Calculated properties

Q: What does PET-MAD-S 1.6+D3(BJ) (machine-learned potential) give for a neutral S vacancy (V_S) in hexagonal MoSSe [P6̄m2] (relative to the pure elements, supercell of 24 atoms)?
A: The energy of formation is 3.25 eV.

Q: What does DFT (PBEsol) give for the (110) surface of rock-salt TiN [Fm-3m] (9.0 Å film)?
A: The surface energy per unit area is 3.10 J m-2.

Q: What does DFT (PBEsol) give for a neutral Zn interstitial in Zn2Al5 [C2/m] (35-atom cell, Zn-rich) (remark: doubtful: it includes the strain energy of another functional's geometry)?
A: The energy of formation is 1.15 eV.

Q: What does DFT (PBEsol) give for tetragonal In₃P₂As [I4/mmm]?
A: The density of states within about 0.4 eV of the Fermi energy is 0.469 states/eV per atom.

Task: estimate the DFT-LDA result for a neutral W vacancy (V_W) (site 1 of 4) in trigonal W₄S₇Se [P3m1] (48 atoms/cell) (remark: doubtful).
Answer: total spin moment per cell 0.142 μB and maximum spin magnetic moment on a single atom 0.022 μB

Task: estimate the r2SCAN+rVV10 result for the (100) surface of CoNiAl2 [P21] (13.7 Å film) (remark: doubtful: it includes the strain energy of another functional's geometry).
Answer: surface energy per unit area 2.24 J m-2

Q: What does PBE+D3(BJ) give for a neutral S vacancy (V_S) (next to 3 In) in trigonal InGa₃Se₂S₂ [P3m1] (relative to the pure elements, supercell of 32 atoms) (remark: doubtful)?
A: The energy of formation is 2.16 eV.

Q: What does DFT (PBE) give for the (010) face of monoclinic Sc₃InN₄ [C2/m] (6.5 Å thick film)?
A: The mean distance to the closest neighbouring atom is 2.094 Å, the slab thickness between the outermost nuclei is 4.831 Å and the min. internuclear distance is 2.046 Å.

Q: What does DFT (PBE) give for tetragonal TiBrCl [P4/nmm]?
A: The E_f is -1.03 eV per atom.

Task: estimate the PBE+U result for a neutral Cs vacancy (V_Cs) (site 2 of 2) in hexagonal Cs₆AuCuO₂ [P6̄m2] (30 atoms/cell).
Answer: total spin moment per cell 1 μB and maximum spin magnetic moment on a single atom 0.244 μB

Task: estimate the PBE+D3 result for S substituting for N in Ge3N4 [I-43d] (1 in 16) (remark: doubtful: it includes the strain energy of another functional's geometry).
Answer: energy of substitution 2.41 eV

Task: estimate the DFT (PBEsol) result for a (010) surface slab of FeNiB (thickness ≈ 8 Å, indexed as {100} in the underlying tetragonal cell, Mn substituted for the outermost Fe).
Answer: magnetic moment 0.91 Bohr magnetons per atom

Task: estimate the DFT (PBE) result for an ultrathin sheet of SnPt₂Se₆.
Answer: EA 4.47 eV

Task: estimate the r2SCAN meta-GGA result for a neutral C vacancy (V_C) in orthorhombic Ta₂W₂CN₃ [Cmm2] (relative to the pure elements, supercell of 32 atoms).
Answer: energy of formation 3.14 eV

Q: What does DFT (PBE) give for a substitutional I impurity at the Te site (I_Te) in trigonal TaMoSe₃Te [P3m1] (1/4 substitution) (remark: doubtful: it includes the strain energy of another functional's geometry)?
A: The energy of substitution is -0.46 eV.

Task: estimate the DFT (PBE) result for A15 Ta3Au [Pm-3n].
Answer: theoretical VBM–CBM gap 0.00 eV
Experimentally, Ta3Au (Pm-3n) has a band gap of 0 eV (A15, a metal, no gap).

Q: What does LAK give for orthorhombic LuSc₂N₃ [Immm]?
A: The theoretical minimum direct band gap is 1.237 eV.

Q: What does SevenNet-0 (machine-learned potential) give for orthorhombic TaWMo₂ [Cmm2] (remark: without LO-TO splitting)?
A: The maximum zone-center phonon frequency (no LO-TO splitting) is 177 cm-1.

Task: estimate the DFT (PBEsol) result for the (100) surface of Sn2CGe [Pmn21] (3.9 Å film).
Answer: ionisation energy 4.66 eV

Task: estimate the BLYP result for the (0001) face of rhombohedral InCu₃O₂ [R3̄m] (9.7 Å thick film) (remark: doubtful: it includes the strain energy of another functional's geometry).
Answer: surface energy per unit area -0.01 J m-2

Task: estimate the DFT (PBE) result for a substitutional Sn impurity at the Pd site (Sn_Pd) (site 4 of 4) in monoclinic Ba₂Pd₇Hg₃O₁₄ [C2/m] (1/7 substitution).
Answer: lattice parameter a 11.24 Å, unit-cell parameter b 6.266 Å, length of lattice vector c 11.07 Å, average distance from the impurity site to the 4 nearest atoms 2.056 Å and lattice volume change on a per-atom basis 2.501 %

Task: estimate the r2SCAN+rVV10 result for galena (PbS) [Fm-3m].
Answer: theoretical minimum direct band gap 0.498 eV
Experiment gives it a smallest direct gap of 0.41 eV (rocksalt, 300 K).

Q: What does DFT (PBE) give for a substitutional Sn impurity at the Ge site (Sn_Ge) in tetragonal CaPd₂Ge₂ [I4/mmm] (1/10 substitution)?
A: The energy of substitution is 0.24 eV.

Task: estimate the HSE06@PBE result for a sheet of Bi2SeTe2 [R3m] (1 layer).
Answer: theoretical VBM–CBM gap 1.55 eV
As measured, bulk Bi2SeTe2 (kawazulite, rhombohedral tetradymite-type, R-3m) has a band gap of 0.3 eV (single crystal, 295 K, infrared reflectance with Kramers-Kronig analysis).

Task: estimate the HSE06@PBE result for Cd3SeTe2 [I-4m2].
Answer: theoretical VBM–CBM gap 1.33 eV

Task: estimate the DFT (PBE) result for tetragonal Pt₈SiGe₃ [I4/mmm].
Answer: density of states within about 0.4 eV of the Fermi energy 0.269 states/eV per atom

Q: What does r2SCAN meta-GGA give for the (112̄0) face of trigonal HgSiN₂ [P3m1] (6.3 Å thick film) (remark: doubtful: the cells may differ in a second way, such as a distortion that only some of them made, so their differences needn't come from the stated change)?
A: The ionisation energy is 5.68 eV.

Task: estimate the DFT-LDA result for a neutral Na-on-Br antisite in Na2ClBr [R-3m] (28-atom cell, from the pure elements).
Answer: energy of formation 5.28 eV

Q: What does DFT (PBE) give for a neutral Co interstitial (Coᵢ) in tetragonal V₂CoNiSi₂ [P4̄m2] (24 atoms/cell) (remark: doubtful)?
A: The density of states within about 0.4 eV of the Fermi energy is 0.825 states/eV per atom, the spin polarization P close to the Fermi level is 19.41 % and the total spin moment per cell is 3.463 μB.

Q: What does DFT (PBE) give for a substitutional Mo impurity at the Ti site (Mo_Ti) in trigonal TiNbCN [P3m1] (1/9 substitution)?
A: The density of states within about 0.4 eV of the Fermi energy is 0.344 states/eV per atom.

Q: What does SevenNet-0 (machine-learned potential) give for Hf4CN3 [C2/m]?
A: The E_f is -1.64 eV per atom.

Task: estimate the rev-vdW-DF2 result for a substitutional Sn impurity at the In site (Sn_In) (site 2 of 3) in orthorhombic In₃GaSbBi₃ [Pmm2] (8.33% Sn doping).
Answer: density of states within about 0.4 eV of the Fermi energy 0.366 states/eV per atom